How well do first-principles methods describe NaH2As3O9 (P-1)?

### Volume
| source | value | notes |
|---|---|---|
| SevenNet-l3i5+D3(BJ) (machine-learned potential) | 11.77 Å³/atom | calculated |
| r²SCAN+rVV10 | 11.32 Å³/atom | calculated |
| r²SCAN | 11.55 Å³/atom | calculated |
| SevenNet-l3i5 (machine-learned potential) | 12.4 Å³/atom | calculated |
| PBEsol | 11.72 Å³/atom | calculated |
| expt. | 11.56 Å³/atom | diffraction |